Simulation summary

2H-NbS2, two-dimensional crystal, 1 layer; r2SCAN (remark: doubtful: it includes the strain energy of another functional's geometry); enthalpy of formation: -1.19 eV atom⁻¹
NbSeBr(001) surface [F-43m, No. 216], 10.3 Å film; LAK; valence band maximum below the vacuum level: 4.80 eV
rutile RuO2, neutral O self-interstitial, 24-atom cell; PBEsol; density of states within about 0.4 eV of the Fermi energy: 0.629 states/eV per atom
SnBi2GeO7 [Imma, No. 74]; PBE; hole eff. mass (directional harmonic avg.): 1.836 m_e
Be3Ga [P-6m2]; PBEsol (remark: doubtful); a-axis length: 2.451 Å
SnSi5 [I-4m2, No. 119], neutral interstitial F atom, 30-atom cell, Si-rich; MS2 (remark: doubtful: it includes the strain energy of another functional's geometry); defect formation enthalpy ΔH_f: -1.42 eV
AlNbCSi [R3m], neutral Al-on-Si antisite, 28-atom cell, from the pure elements; r2SCAN (remark: doubtful: it includes the strain energy of another functional's geometry); defect formation enthalpy ΔH_f: -0.13 eV
In2AlAs3 [I-4m2], (100) surface, 10.5 Å film; r²SCAN+D3(BJ); electron affinity (EA): 4.11 eV
ordered Sn2.5Ge0.5N4 [Pm, No. 6]; revPBE (remark: doubtful: it includes the strain energy of another functional's geometry); enthalpy of formation: 0.45 eV atom⁻¹
Al2Cl3F3 [Fmmm]; r2SCAN; CBM effective mass: 0.40 m_e
Si4Sn3Ge [P-43m]; PET-OMAD-S (machine-learned potential); polycrystalline longitudinal sound velocity: 4.856 km s⁻¹; transverse acoustic velocity v_T in polycrystalline form: 2.693 km s⁻¹; θ_D from the mean sound velocity: 303.9 K
WTi(010) surface [Cmmm, No. 65], 13.7 Å film; optB88-vdW (remark: doubtful: it includes the strain energy of another functional's geometry); surface energy σ: 2.58 J/m²
PtNi(11-20) surface [P-6m2, No. 187], 8.0 Å film; PBEsol; mean NN distance: 2.477 Å; height difference between the highest and lowest nuclei in the film: 6.625 Å; smallest interatomic separation: 2.406 Å
CuPt-ordered Ga0.5Al0.5As(11-20) surface, 8.1 Å film; r2SCAN; electron affinity (EA): 4.04 eV
Ni6FeSb [P4/mmm, No. 123]; PBEsol; a-axis length: 3.608 Å; c-axis length: 7.098 Å
2H-SiC [P63mc]; HSE06@PBE; calculated band-gap energy: 3.22 eV [observed: band gap 3.3 eV (2H)]
Na2SeO4(010) surface [Fddd, No. 70], 7.8 Å film; vdW-DF-cx (remark: doubtful: it includes the strain energy of another functional's geometry); surface energy σ: 0.60 J/m²
Al2GaEuAs(11-20) surface [P3m1, No. 156], 6.3 Å film; PBEsol; surface energy σ: 0.87 J/m²
Ge2Sb2Te5(010) surface [Cm, No. 8], 9.0 Å film; LDA (remark: doubtful); workfunction: 4.83 eV [observed: Ge2Sb2Te5 (metastable rock salt, Fm-3m): work function 5.1 eV (film, (111) face, laser photoemission)]
SiO2(100) surface [P2_1, No. 4], 13.0 Å film; r2SCAN; surface energy σ: 1.91 J/m² [observed: SiO2 (phase not stated): mean surface energy 0.307 J/m² (silica)]
SnTiS4 [P2/m, No. 10], Nb-for-Sn substitution, 1 in 4; PET-OMat-S (machine-learned potential) (remark: doubtful: it includes the strain energy of another functional's geometry); ΔE_sub: -1.96 eV
Ti2GeO6 [C222, No. 21]; rigid-ion Morse (force field); average volume per atom: 18.5 Å3/atom
SnSSe [P3m1, No. 156], two-dimensional crystal, 2 layers; LDA; energy of cleavage: 0.18 J/m²
WMo3Ge4Si4 [I4mm, No. 107]; PBEsol; average volume per atom: 14.1 Å3/atom
Ti2S3Se [Cm], sheet, 2 layers; PBE+rVV10L; calculated band-gap energy: 0.20 eV
TiMgO3, neutral Mg antisite on the Ti site in a sheet, 30-atom cell; r²SCAN+D3(BJ)-ATM (remark: doubtful); valence band maximum below the vacuum level: 4.84 eV
GaInCu2O4 [P-3m1, No. 164], Sn-for-Ga substitution, 1 in 4; RPBE (remark: doubtful: it includes the strain energy of another functional's geometry); ΔE_sub: 1.21 eV
Al4YLa3O12 [Im-3m, No. 229]; PBEsol; average volume per atom: 10.5 Å3/atom
AuCu3-type Ga3Lu(111) surface, 12.0 Å film; r2SCAN; calculated band-gap energy: 0.00 eV [observed: bulk Ga3Lu (Pm-3m): band gap 0 eV (a metal, no gap)]
CdHg2Pr [Fm-3m, No. 225], Al-for-Hg substitution, 12.5% Al; PBEsol (remark: not the ground state); total spin moment per cell: 9.173 μ_B; largest on-site spin moment: 2.037 μ_B
TaCo2Al [P4/mmm], (110) surface, 3.9 Å film; PBEsol; density of states within about 0.2 eV of the Fermi energy: 1.015 states/eV per atom
Ga3Ni2(0001) surface [P-3m1, No. 164], 4.9 Å film; SevenNet-0 (machine-learned potential); surface energy σ: 1.10 J/m²